At the GGA-PBE level, MgZn3Sn2Ge2N8 [P1] shows a Mg–neighbour distance averaged over the 4 closest atoms of 2.069 Å. At the GGA-PBE level, AuSb2(001) surface [Pa-3] (d_slab = 13.3 Å) shows a work function of 4.38 eV. According to GGA-PBE, the (001) surface of B20 RuGe [P213] (9.6 Å film) has a surface energy σ of 1.62 J m-2. At the optB88-vdW level, a neutral Li-on-Ta antisite defect in ferroelectric LiTaO3 (40-site supercell, all Δμ = 0 relative to the elemental phases) (remark: doubtful: it includes the strain energy of another functional's geometry) shows a formation enthalpy of 12.66 eV. At the GGA-PBEsol level, WGe2 [I4/mmm] shows a cell parameter a of 3.305 Å and a unit cell dimension c of 8.204 Å. As measured, WGe2 (I4/mmm) has a = 3.337, c = 8.276 Å (MoSi2 type, W-rich limit of homogeneity range, quenched from 77 kbar synthesis, X-ray powder diffraction). According to GGA-PBEsol, Ba3Sc2O6 [I4/mmm] has a cell parameter a of 4.121 Å, a unit cell dimension c of 21.17 Å, a crystal density of 5.524 g cm⁻³, a nearest-neighbor distance averaged over all atoms of 2.195 Å and a shortest interatomic contact of 1.948 Å. According to r²SCAN, ordered PbSe0.75Te0.25 [C2/m] (remark: doubtful: it includes the strain energy of another functional's geometry) has an E_form of -0.64 eV per atom. At the r2SCAN0 level, Si2GeO6 [C2] (remark: doubtful: it includes the strain energy of another functional's geometry) shows a SiO2–GeO2 mixing energy (P3221 endmembers as reference) of 9.456 meV per atom. According to GGA-PBE, a neutral Y monovacancy in M'-YTaO4 [P2/c] (24-site supercell, all Δμ = 0 relative to the elemental phases) has a formation enthalpy of 14.19 eV. At the r²SCAN level, a neutral Al-on-P antisite in wurtzite AlP [P63mc] (36-atom cell) shows a cell spin magnetic moment of 1.999 μB and a highest spin magnetic moment among all atomic sites of 0.183 μB. According to vdW-DF-C09, RhMnS4(010) surface [P21/c] (d_slab = 11.0 Å) (remark: doubtful) has a conduction band minimum below the vacuum level of 4.77 eV. According to GGA-PBEsol, the (111) surface of Rh [Fm-3m] (4.4 Å film) has a nearest-neighbor distance averaged over all atoms of 2.613 Å, a slab thickness between the outermost nuclei of 2.108 Å and a shortest interatomic contact of 2.613 Å. At the GGA-PBE level, TiTaAlC(10-10) surface [P-3m1] (d_slab = 5.3 Å) shows a surface energy σ of 2.56 J m-2. According to rVV10, TiTaRu2(110) surface [P4/mmm] (d_slab = 8.7 Å) has a theoretical electronic band gap of 0.00 eV. At the revPBE level, Li2AgSn(110) surface [Fm-3m] (d_slab = 8.9 Å) (remark: doubtful) shows a density of states within about 0.2 eV of the Fermi energy of 0.345 states/eV per atom. At the HSE level, B1 PbS(110) surface (d_slab = 12.5 Å) shows a theoretical Eg^dir of 1.597 eV. Experiment gives bulk PbS (rocksalt, Fm-3m) a smallest direct gap of 0.41 eV (300 K, direct). At the r²SCAN level, a substitutional As impurity at the Sb site in La2Sb [I4/mmm] (sublattice concentration 1/10) shows an energy of substitution of -0.17 eV. At the PBE+D3(BJ) level, a substitutional Cl impurity at the Te site in ordered MoS0.5SeTe0.5 [P3m1] (+1.6% biaxial strain in the (0001) plane, 1/4 doping) shows a theoretical ε(lowest unoccupied) − ε(highest occupied) of 0.000 eV. At the MACE-MPA-0 (machine-learned potential) level, Ni6As2P [P-6] shows a B0 of 159 GPa. According to GGA-PBEsol, a substitutional Hg impurity at the Al site (next to 3 As and 1 P) in ordered AlP0.5As0.5 [P3m1] (sublattice concentration 1/18) has a cell parameter a of 3.935 Å, a unit cell dimension c of 6.531 Å, a mean distance between the dopant and its 4 nearest neighbours of 2.572 Å and a relative change in volume per atom of 0.883 %. According to r²SCAN, ordered Mg3PSb0.5As0.5 [C2/m] has a theoretical electronic band gap of 0.00 eV. At the LAK level, a two-dimensional crystal of GeSb2Te4 [R3m] (2 monolayers) (remark: doubtful) shows a conduction band minimum below the vacuum level of 4.02 eV. According to r²SCAN, δ-HfN(001) surface (d_slab = 13.5 Å) (remark: doubtful) has a work function of 2.10 eV. When HfN (Fm-3m) is measured, the work function is 3.7 eV. According to HSE, a thin film exposing the (11-20) face of ordered TaAs0.5P0.5 (≈10 Å thick, As → Sb substitution at the outermost As sites) has a conduction band minimum below the vacuum level of 4.31 eV. According to PET-OMAD-S (machine-learned potential), Ge3C [P3m1] has an E_form of 0.52 eV per atom. At the GFN1-xTB (tight binding) level, Cu3AgBr4 [P-43m] shows a longitudinal wave velocity of the polycrystalline aggregate of 3.481 km/s, an isotropic aggregate VS of 1.356 km/s and a Debye temperature (elastic) of 154.3 K. According to r²SCAN, TiSb2 [I4/mcm] (remark: doubtful) has a density of states within about 0.2 eV of the Fermi energy of 0.238 states/eV per atom. At the GGA-PBEsol level, YScTa2O8 [P2] shows a Sc–neighbour distance averaged over the 6 closest atoms of 2.139 Å and an Y–neighbour distance averaged over the 6 closest atoms of 2.246 Å. At the HSEsol level, the (110) surface of tetragonal SiS2 [I-42d] (7.8 Å film) shows an ionization potential of 7.48 eV. According to r2SCAN+D3(BJ), BiSeI [Pnma] has a cell parameter a of 8.813 Å, a cell length b of 4.231 Å and a unit cell dimension c of 10.69 Å. When BiSeI (Pnma) is measured, a = 8.707, b = 4.22, c = 10.584 Å (on the paper's own axes). At the LAK level, Mg4ZnCdO6 [Cm] shows an effective mass of electrons of 0.34 m_0. According to rev-vdW-DF2, Os(10-10) surface [P63/mmc] (d_slab = 14.2 Å) has a work function of 4.85 eV. As measured, it has a work function of 5.34 eV (single crystal, (10-10) face).